* tetragonal LiCd2GaTe4 (I-42m, No. 121): hybrid DFT (HSE06) theoretical energy gap 2.17 eV
* rhombohedral K3CaY3Te7 (R3m, No. 160): hybrid DFT (HSE06) theoretical energy gap 1.14 eV
* orthorhombic ScWAs3 (Pbcm, No. 57): r²SCAN+rVV10 theoretical energy gap 0.00 eV
* cubic PrTh3 (Pm-3m, No. 221): DFT (r2SCAN) (remark: 4f levels left out) theoretical energy gap 0.00 eV
* monoclinic Fe2Ta4O13 (C2/c, No. 15): DFT (r2SCAN) theoretical energy gap 1.29 eV
* cubic Th3P2N2 (I213, No. 199): hybrid DFT (HSE06) theoretical energy gap 0.11 eV
* Mg2MnWN4 (P21): DFT (r2SCAN) theoretical energy gap 2.33 eV
* trigonal Zn2GaSbSe2 (P-3m1, No. 164): r²SCAN+D4 theoretical energy gap 0.00 eV
* monoclinic Co2Zr2TaN5 (Pc, No. 7): DFT (r2SCAN) theoretical energy gap 0.14 eV
* cubic InGe5N7 (F-43m, No. 216): DFT (r2SCAN) theoretical energy gap 0.00 eV
* monoclinic TiCoZnSb2 (Pm, No. 6): r²SCAN+rVV10 theoretical energy gap 0.00 eV
* tetragonal Cu2Hg2SiSe5 (P-4, No. 81), no spin: r²SCAN+rVV10 theoretical energy gap 0.09 eV
* rhombohedral nickel dioxide (R-3m, No. 166): r²SCAN+U theoretical energy gap 1.72 eV
* tetragonal CrNb12O9 (I4mm, No. 107): r²SCANh theoretical energy gap 0.00 eV
* monoclinic Au2CSe (Pc, No. 7): r²SCAN+rVV10 theoretical energy gap 0.00 eV
* tetragonal C5H4 (I-42m, No. 121): hybrid DFT (HSE06) theoretical energy gap 4.99 eV
* tetragonal BiScSnO5 (I4/mmm, No. 139): r²SCAN+rVV10 theoretical energy gap 2.69 eV
* monoclinic Cs2RbNbSe4 (P21/c, No. 14): HSEsol theoretical energy gap 2.89 eV
* tetragonal Si2BAs (P-4, No. 81): DFT (r2SCAN) theoretical energy gap 0.00 eV
* tetragonal Fe3Ga2 (I4/mmm, No. 139): DFT (r2SCAN) theoretical energy gap 0.00 eV
* trigonal ScTiSbO6 (P-31c, No. 163): r²SCAN+rVV10 theoretical energy gap 3.19 eV
* tetragonal Mo7Si3 (I-4m2, No. 119): DFT (r2SCAN) theoretical energy gap 0.00 eV
* BiSc3O6 (P2/c): r²SCAN+rVV10 theoretical energy gap 2.65 eV
* MnScN2 (I41/amd): hybrid DFT (HSE06) theoretical energy gap 2.02 eV
* GaAlO3 (Pna21): hybrid DFT (HSE06) theoretical energy gap 5.45 eV [measured: GaAlO3 (alloy, R-3c): band gap 6.45 eV (film, XPS energy-loss onset)]
* monoclinic CsK4GeO4(NH2) (C2, No. 5): DFT (r2SCAN) theoretical energy gap 3.62 eV
* monoclinic NiAl2O3(O2) (C2/c, No. 15): r²SCAN+U theoretical energy gap 2.91 eV
* MnCuZnP2 (Pm): r²SCAN+rVV10 theoretical energy gap 0.00 eV
* Sr-åkermanite (strontium magnesium disilicate) (P-421m, No. 113): hybrid DFT (HSE06) theoretical energy gap 6.32 eV [measured: optical gap 7.0 eV (roughly, between 10 K and room temperature, from the excitation spectra of Eu²⁺)]
* orthorhombic KMn2H5 (Cmmm, No. 65): hybrid DFT (HSE06) theoretical energy gap 0.34 eV
* hexagonal NiAu4S3 (P63/mmc, No. 194): r²SCAN+rVV10 theoretical energy gap 0.00 eV
* triclinic BiAl3O6 (P-1, No. 2): r²SCAN+rVV10 theoretical energy gap 3.70 eV